First-principles data

Q: What does PBEsol give for B₃AlN₂P₂ (P3m1)?
A: The volume is 10.1 Å³ per atom.

Task: estimate the PET-OMAD-S (machine-learned potential) result for Sn3Ge3Si4 (Imm2) (+2.4% biaxial strain in the (100) plane).
Answer: volume 25.6 Å³ per atom

Q: What does r2SCAN+D3(BJ) give for MoO₃ (Ama2)?
A: The volume is 15.2 Å³ per atom.
Experimentally, MoO3 (Pnma) has a volume of 12.69 Å³/atom (diffraction).

Q: What does PBEsol give for BaSrZrNbO₆ (F4̄3m)?
A: The volume is 13.8 Å³ per atom.

Q: What does PBEsol give for Al₅BN₃P₃ (Cm) (at 6 GPa)?
A: The volume is 13.2 Å³ per atom.

Q: What does PBE+SOC give for TaMo2N3 (P63/mmc)?
A: The volume is 10.4 Å³ per atom.

Q: What does PBEsol give for MnCr2O4 (F-43m)?
A: The volume is 10.5 Å³ per atom.
As measured, MnCr2O4 (Fd-3m) has a volume of 10.72 Å³/atom (diffraction).

Task: estimate the MACE-MPA-0 (machine-learned potential) result for IrFe₃ (Cmmm) (at 4 GPa).
Answer: volume 12.7 Å³ per atom

Task: estimate the rev-vdW-DF2 result for h-BN (P63/mmc) (at 3 GPa).
Answer: volume 8.4 Å³ per atom
As measured, BN (P63/mmc) at ambient pressure has a volume of 9.04 Å³/atom (diffraction).

Q: What does PBEsol give for Th2N2BrCl (P21/m) (+1.5% biaxial strain in the (001) plane)?
A: The volume is 20.1 Å³ per atom.

Task: estimate the PBEsol result for B₃N₂P (Cm) (+2.4% uniaxial deformation along [010]).
Answer: volume 7.8 Å³ per atom

Q: What does PET-OMat-S (machine-learned potential) give for B2 CoAl (Pm3̄m)?
A: The volume is 11.6 Å³ per atom.

Task: estimate the SevenNet-0 (machine-learned potential) result for BaSi₂ (P6/mmm) (at 2 GPa).
Answer: volume 24.6 Å³ per atom
As measured, BaSi2 (P6/mmm) at ambient pressure has a volume of 26.87 Å³/atom (diffraction).

Q: What does PBEsol give for ZrTiSi₂ (P2₁/m) (under biaxial strain of +3% in the (100) plane)?
A: The volume is 16.7 Å³ per atom.

Q: What does CHGNet 0.3.0 (machine-learned potential) give for Cs₂RuCl₆ (Fm3̄m) (-0.75% uniaxial deformation along [001])?
A: The volume is 32.6 Å³ per atom.

Task: estimate the PBE result for ZrTiO₄ (P2/c).
Answer: volume 13.1 Å³ per atom

Q: What does PBE give for NaGaSi₂O₆ (C2/c) (+1.5% uniaxial deformation along [100])?
A: The volume is 11.0 Å³ per atom.
Experimentally, unstrained NaGaSi2O6 (C2/c) has a volume of 10.41 Å³/atom (190 K, diffraction).

Q: What does MACE-MPA-0 (machine-learned potential) give for EuBaHfTiO₆ (F4̄3m)?
A: The volume is 13.6 Å³ per atom.

Task: estimate the PBEsol result for Hf3ZrSe8 (Cmmm).
Answer: volume 22.4 Å³ per atom

Q: What does rigid-ion Morse (force field) give for ZrO₂ (C2/m)?
A: The volume is 15.1 Å³ per atom.
Measurements on ZrO2 (P21/c) find a volume of 11.74 Å³/atom (diffraction).

Q: What does PBEsol give for CoNiGeSi (Pm) (-0.8% uniaxial deformation along [100])?
A: The volume is 12.3 Å³ per atom.

Q: What does MACE-MPA-0 (machine-learned potential) give for inverse Heusler Mn₂CoAl (under biaxial strain of +1.6% in the (001) plane)?
A: The volume is 11.9 Å³ per atom.

Q: What does LDA give for Ag₂SnBr₆ (Fm3̄m)?
A: The volume is 27.0 Å³ per atom.

Task: estimate the PBE+D3(BJ) result for TiSnNbS₆ (P3m1) (-2% uniaxial deformation along [112̄0]).
Answer: volume 19.4 Å³ per atom